First-principles data

cubic perovskite SrCrO3 (Pm-3m) / r²SCAN / net spin moment 0.0 μ_B/atom
SnIn2CoO6 (#146) / r²SCAN / net spin moment 0.0 μ_B/atom
CuPt3O8 (R-3m) / r2SCAN+rVV10 / net spin moment 0.0 μ_B/atom
Mn2YBaO5 (#129) / r2SCAN+U / net spin moment 0.0 μ_B/atom [experimental value: saturation moment per atom = 0.1056 μB (powder, magnetization)]
TaSeS (#164) / r2SCAN+rVV10 / net spin moment 0.3 μ_B/atom
CuBaTe2O7 (#40) / r²SCAN / net spin moment 0.0 μ_B/atom
VZnSF5 (#2) / r²SCAN / net spin moment 0.0 μ_B/atom
ZrCu2F8 (#23) / r²SCAN / net spin moment 0.0 μ_B/atom
Sc6As2S (#12) / r²SCAN / net spin moment 0.0 μ_B/atom
BaCuAl (P4/nmm) / r2SCAN+rVV10 / net spin moment 0.1 μ_B/atom
Mg3VCl8 (R-3m) / r2SCAN+U+rVV10 / net spin moment 0.0 μ_B/atom
SnMnBiO6 (#102) / r²SCAN / net spin moment 0.0 μ_B/atom
GdAtBr2 (#12) / r2SCAN+rVV10 / net spin moment 0.0 μ_B/atom
W3O11P (#19) / r²SCAN / net spin moment 0.0 μ_B/atom
V8BaO16 (#2) / r²SCAN / net spin moment 0.4 μ_B/atom
Mn3NbP6O24 (#146) / r²SCAN / net spin moment 0.1 μ_B/atom
EuC2 (I4/mmm) / r²SCAN / net spin moment 0.0 μ_B/atom [experimental value: saturation moment per atom = 2.333 μB (magnetization)]
3R-TaSe2 / r2SCAN+rVV10 / net spin moment 0.0 μ_B/atom
La2CoMnO6 (R-3) / r2SCAN+U / net spin moment 0.6 μ_B/atom [experimental value: La2CoMnO6 (P21/c): saturation moment per atom = 0.568 μB (powder, 5 K, vibrating-sample magnetometry at 5 T)]
MoSCl3 (#15) / r2SCAN+U+rVV10 / net spin moment 0.0 μ_B/atom
rock salt NpP / r²SCAN / net spin moment 1.9 μ_B/atom
MnCoNiSe3 (#11) / r2SCAN+rVV10 / net spin moment 0.0 μ_B/atom
GaMnLa3S7 (#173) / r²SCAN / net spin moment 0.0 μ_B/atom
hexagonal FeBaO3 / r²SCAN / net spin moment 0.7 μ_B/atom [experimental value: FeBaO3 (cubic perovskite, Pm-3m): saturation moment per atom = 0.7 μB (powder, in a saturating field, magnetisation)]
BiSr3O6 (#148) / r²SCAN / net spin moment 0.1 μ_B/atom
FeTl2Cl2F2 (#12) / r2SCAN+U+rVV10 / net spin moment 0.0 μ_B/atom
CrAs (#194) / r²SCAN / net spin moment 0.0 μ_B/atom [experimental value: CrAs (zincblende, F-43m): saturation moment per atom = 1.5 μB (film, 300 K, epitaxial on GaAs(001), field in plane, SQUID magnetometry)]
TaCrF6 (#139) / r²SCAN / net spin moment 0.0 μ_B/atom
MoLa3O6 (#148) / r2SCAN+U / net spin moment 0.0 μ_B/atom
Fe2GeO4 (#88) / r2SCAN+U / net spin moment 0.0 μ_B/atom
RuSrO3 (#167) / r²SCAN / net spin moment 0.4 μ_B/atom [experimental value: RuSrO3 (orthorhombic perovskite, Pnma): saturation moment per atom = 0.28 μB]
L12 Ni3Mn / r²SCAN / net spin moment 1.4 μ_B/atom [experimental value: saturation moment per atom = 1.1 μB (Cu3Au type, 0 K, ordered)]